Simulation summary

Calculations on RbCOF3 (P21/c, #14) with GGA-PBEsol yield a θD from elastic constants of 181.3 K.
With GGA-PBE, we obtain for Li7Ge2 (Cmmm) a θD from elastic constants of 445.3 K.
With GGA-PBEsol, we obtain for NaCl-type InP a θD from elastic constants of 318.4 K. In the lab, InP (F-43m) shows a Debye temperature of 420 K.
Calculations on Sc2InAlN4 (C2/m, #12) with GGA-PBEsol yield a θD from elastic constants of 727.6 K.
With PET-MAD-S 1.6 (machine-learned potential), we obtain for SnSi5C2Ge4 (Cm, #8) a θD from elastic constants of 475.1 K.
Calculations on SnSiO4 (Cmmm, #65) with GGA-PBE yield a θD from elastic constants of 706.3 K.
Calculations on SrCaTe2 (P4/mmm, #123) with PBEsol+D3 yield a θD from elastic constants of 245.7 K.
With GGA-PBEsol, we obtain for BaCaC2O6 (R-3m, #166) a θD from elastic constants of 335.8 K.
With PBE+D3(BJ), we obtain for CdSe (P63/mmc, #194) a θD from elastic constants of 168.3 K. When CdSe (P63mc) is measured, the Debye temperature is 180 K.
Calculations on Ga3As2Sb (Pm, #6) with GGA-PBE (remark: doubtful) yield a θD from elastic constants of 288.4 K.
With GGA-PBE, we obtain for L12 Pt3Fe (Pm-3m) (remark: not the ground state) a θD from elastic constants of 301.3 K.
With GGA-PBEsol, we obtain for MoZrCN (P4/mmm, #123) (on the lattice of HfZrCN) a θD from elastic constants of 620.8 K.
Calculations on InGaAl2O6 (R3, #146) with GGA-PBE yield a θD from elastic constants of 629.0 K.
With DFT-LDA, we obtain for GaAlAs2 (P3m1) a θD from elastic constants of 360.2 K.
Calculations on NbP (P-6m2, #187) with PET-MAD-S 1.6 (machine-learned potential) yield a θD from elastic constants of 547.7 K.
With GGA-PBEsol, we obtain for CoFe (Pm-3m) a θD from elastic constants of 505.4 K.
Calculations on cubic perovskite SrZrO3 with rigid-ion Morse (force field) yield a θD from elastic constants of 597.7 K.
With DFT-LDA, we obtain for InNaO (P4/mmm, #123) a θD from elastic constants of 368.8 K.
With r2SCAN meta-GGA, we obtain for CaMg2Sb2 (P-3m1) a θD from elastic constants of 297.0 K.
With GGA-PBEsol, we obtain for HfZrN2 (P4/mmm, #123) a θD from elastic constants of 581.1 K.
With revPBE, we obtain for Mg4TeSeS2 (Cm, #8) a θD from elastic constants of 260.8 K.
With GGA-PBE, we obtain for PtNi3SiGe3 (Pm, #6) a θD from elastic constants of 356.2 K.
With DFT-LDA, we obtain for w-AlN a θD from elastic constants of 929.8 K. In the lab, AlN (P63mc) shows a Debye temperature of 1150 K (wurtzite).
With GFN1-xTB (tight binding), we obtain for B2NAs (P-4m2, #115) a θD from elastic constants of 915.9 K.
With PET-OMat-S (machine-learned potential), we obtain for KTaO3 (Pm-3m) a θD from elastic constants of 589.9 K. Experimentally, it has a Debye temperature of 594 K (cubic perovskite, from elastic constants).
Calculations on YNi3 (Pm-3m) with r2SCAN meta-GGA yield a θD from elastic constants of 369.9 K.
With r2SCAN meta-GGA, we obtain for hexagonal close-packed Ti a θD from elastic constants of 435.7 K. Experimentally, it has a Debye temperature of 403 K (polycrystal, from elastic constants, from room-temperature ultrasonic velocities).
Calculations on CoCuAl2 (P4/mmm) with GGA-PBEsol yield a θD from elastic constants of 519.7 K.
Calculations on Ni2HgSi (P4/mmm) with GGA-PBE yield a θD from elastic constants of 278.7 K.
Calculations on Zr2N2O (I4/mmm, #139) with GGA-PBE yield a θD from elastic constants of 391.5 K.
With r2SCAN meta-GGA, we obtain for AlIn3AsSb3 (R3m) a θD from elastic constants of 232.1 K.
Calculations on Na2Nb4O11 (C2/m, #12) with GGA-PBEsol yield a θD from elastic constants of 329.4 K.